Cd4SSe2Te [P2/m] was studied in PBEsol, where its volume equals 22.8 A^3/atom.
Within LDA, zinc silicon nitride (ZnSiN₂) [R3m] (under an applied pressure of 3 GPa) is found to have a volume of 10.0 A^3/atom.
Within PET-OMat-S (machine-learned potential), LaScCo₄Ni₂C₂ [I4/mmm] is found to have a volume of 12.1 A^3/atom.
K₂CuCl [Cmcm] was studied in PET-MAD-S 1.6 (machine-learned potential), where its volume equals 31.8 A^3/atom.
NbTiSb [P4/nmm] was studied in PBEsol, where its volume equals 18.5 A^3/atom.
InTlBi₂ [I4̄2d] was studied in PET-MAD-S 1.6 (machine-learned potential), where its volume equals 39.7 A^3/atom.
Within MACE-MPA-0 (machine-learned potential), Ba₃Ca₃Bi₂SbH₃ [R32] is found to have a volume of 29.6 A^3/atom.
Within PET-OMat-S (machine-learned potential), MgAuPd₂ [P4/mmm] is found to have a volume of 16.2 A^3/atom.
Within PBEsol, In₄NP₂As [Cm] is found to have a volume of 23.1 A^3/atom.
CuNiZn₂ [P4/mmm] was studied in vdW-DF-cx, where its volume equals 12.0 A^3/atom.
NbMo₄Pt₂Rh [P4̄m2] was studied in HISS, where its volume equals 15.4 A^3/atom.
potassium hydrosulfide (KHS) [P2₁/m] (under biaxial strain of +1.2% in the (001) plane) was studied in PBEsol+D3, where its volume equals 22.1 A^3/atom.
Within PET-OMAD-S (machine-learned potential), KYIn₂I₅Cl [P1] is found to have a volume of 42.1 A^3/atom.
Within PET-OMAD-S (machine-learned potential), ZrTaHf2 [Fm-3m] is found to have a volume of 20.3 A^3/atom.
Within PBEsol, K₃HCl₂ [P3̄m1] ([112̄0] axis strained uniaxially by -0.75%) is found to have a volume of 27.8 A^3/atom.
Within HSE06, LaW₂Al₄ [I4/mmm] is found to have a volume of 17.9 A^3/atom.
Within r2SCAN, rutile tungsten dioxide [P4₂/mnm] is found to have a volume of 11.0 A^3/atom. As measured, WO2 (P21/c) has a volume of 11.09 Å³/atom (diffraction).
Ti2CoGa [F-43m] was studied in PBEsol, where its volume equals 13.7 A^3/atom.
chalcopyrite cadmium silicon arsenide (under biaxial strain of -1% in the (100) plane) was studied in mBEEF, where its volume equals 23.7 A^3/atom.
Within HSE12s, YZrSb [P4/nmm] is found to have a volume of 25.3 A^3/atom.
Within SCAN+rVV10, Cd4TeS3 [P-43m] is found to have a volume of 27.2 A^3/atom.
SrCaMgTeO₆ [Cm] was studied in MACE-MPA-0+D3(BJ) (machine-learned potential), where its volume equals 12.2 A^3/atom.
Within PBEsol, Mg2HfO4 [Fd-3m] (at 16 GPa) is found to have a volume of 10.4 A^3/atom.
Within WC, Y₂CuAl [Fm3̄m] is found to have a volume of 21.9 A^3/atom.